{"compound": "orthorhombic AgNi4Pt2Fe5", "space_group": "No. 25", "method": "LDA (VWN)", "magnetic moment [μB per atom]": 1.36}
{"compound": "wurtzite aluminium antimonide", "method": "r²SCAN", "bulk elastic modulus [GPa]": 56, "lab value": "AlSb (F-43m): bulk modulus = 59.3 GPa (single crystal, 300 K)"}
{"compound": "C5SiN8", "space_group": "I-4", "method": "GLLB-SC", "orientationally averaged effective hole mass (harmonic average) [m_0]": 1.990}
{"compound": "D019 Ti3Ga", "space_group": "P63/mmc", "system": "+1.5% biaxial strain in the (0001) plane", "method": "GGA-PBE", "total energy per atom referenced to zero strain [meV atom⁻¹]": 4.659, "mean biaxial stress (tension positive) [GPa]": 3.185}
{"compound": "tetragonal Al4Ni3Rh", "space_group": "No. 123", "method": "optB88-vdW", "atomic volume [Å^3/atom]": 12.7}
{"compound": "MnFePtNi9", "space_group": "Amm2", "method": "PET-OMat-S (machine-learned potential)", "ΔHf [eV/atom]": -0.09}
{"compound": "TaNbO5", "space_group": "Pmn21", "system": "+3% biaxial strain in the (001) plane", "method": "GGA-PBEsol", "maximum first-shell bond length around oxygen [Å]": 2.193, "out-of-plane strain normal to (001) [%]": -2.367}
{"compound": "zinc-blende aluminium nitride", "system": "+2.25% biaxial strain parallel to (111)", "method": "GGA-PBEsol", "lowest zone-center optical phonon frequency (negative if imaginary) [1/cm]": 608.7, "ε∞ (isotropic average)": 4.722, "isotropically averaged refractive index n(λ → ∞)": 2.173, "extraordinary minus ordinary refractive index": -0.023, "lab value": "unstrained AlN (P63mc): refractive index = 2.15 (at 413.3 nm); unstrained AlN (zinc blende, F-43m): electronic permittivity = 4.2"}
{"compound": "Fe", "space_group": "I4/mmm", "system": "-2% biaxial strain in the (100) plane", "method": "GGA-PBEsol", "density of states within about 0.4 eV of the Fermi energy [states/eV per atom]": 1.301, "maximum local spin moment [Bohr magnetons]": 1.312, "lab value": "unstrained Fe (γ, Fm-3m): ordered moment = 0.7 μB (for Fe, neutron diffraction)"}
{"compound": "Cu6GaPb", "space_group": "Pmm2", "method": "optB88-vdW", "atomic volume [Å^3/atom]": 14.4}
{"compound": "Al5PAs3Sb", "space_group": "Imm2", "system": "-1.2% biaxial strain in the (001) plane", "method": "GGA-PBE", "atomic volume [Å^3/atom]": 23.9}
{"compound": "TaSTe", "space_group": "R3m", "method": "PBE+D3(BJ)", "density ρ [g cm⁻³]": 8.624, "mean nearest-neighbour distance [Å]": 2.574, "a [Å]": 3.464, "c-axis length [Å]": 18.93, "avg. NN distance at the Ta site (6 neighbors) [Å]": 2.629}
{"compound": "Sr2MnCoO6", "space_group": "P4/mmm", "method": "PET-OMat-S (machine-learned potential)", "elastic constant C44 [GPa]": 87.41}
{"compound": "cubic Ga3Ti", "space_group": "No. 221", "system": "fixed ScGa3 cell", "method": "r²SCAN", "lowest zone-center optical phonon frequency (negative if imaginary) [1/cm]": 121.0}
{"compound": "monoclinic Sn2Te3S", "space_group": "No. 8", "system": "+3% biaxial strain parallel to (010)", "method": "r2SCAN+D3(BJ)", "a [Å]": 27.59, "lattice parameter b [Å]": 3.902, "c-axis length [Å]": 7.164, "density ρ [g cm⁻³]": 5.794, "mean nearest-neighbour distance [Å]": 2.802, "d_min(Te–first shell) [Å]": 2.909}
{"compound": "matlockite-type SrFI", "method": "GGA-PBEsol", "remark": "doubtful", "orientationally averaged effective hole mass (harmonic average) [m_0]": 0.839}
{"compound": "tetragonal TiHfPb2O6", "space_group": "No. 123", "system": "at 5 GPa", "method": "GGA-PBEsol", "atomic volume [Å^3/atom]": 12.7}
{"compound": "3R-MoSSe", "system": "-3% biaxial strain parallel to (0001)", "method": "r2SCAN+D3(BJ)", "lowest zone-center optical phonon frequency (negative if imaginary) [1/cm]": 213.6}
{"compound": "rhombohedral Zn2RbBO3Br2", "space_group": "No. 155", "method": "GGA-PBE", "ΔHf [eV/atom]": -1.79}
{"compound": "cubic Bi3Sr", "space_group": "No. 221", "method": "GGA-PBEsol", "bulk elastic modulus [GPa]": 49}
{"compound": "14H-carborundum", "system": "-3% biaxial strain parallel to (10-10)", "method": "GGA-PBEsol", "atomic volume [Å^3/atom]": 9.9, "lab value": "unstrained SiC (P3m1): volume = 10.35 Å³/atom (diffraction)"}
{"compound": "trigonal SiSn", "space_group": "No. 156", "system": "+1% biaxial strain parallel to (11-20)", "method": "GGA-PBE", "density of states within about 0.2 eV of the Fermi energy [states/eV per atom]": 0.160, "total energy per atom referenced to zero strain [meV atom⁻¹]": 1.776, "mean biaxial stress (tension positive) [GPa]": 1.009}
{"compound": "tetragonal NbFeSn2O6", "space_group": "No. 123", "method": "GGA-PBEsol", "remark": "doubtful", "magnetic moment [μB per atom]": 0.27}
{"compound": "hexagonal Ni4FeLa", "space_group": "No. 187", "method": "GGA-PBEsol", "density of states within about 0.2 eV of the Fermi energy [states/eV per atom]": 1.012, "spin polarization around the Fermi energy [%]": -58.82, "maximum local spin moment [Bohr magnetons]": 2.545, "lab value": "Ni4FeLa (alloy, P6/mmm): ordered moment = 2.11 μB (for Fe, 20 K, neutron powder diffraction)"}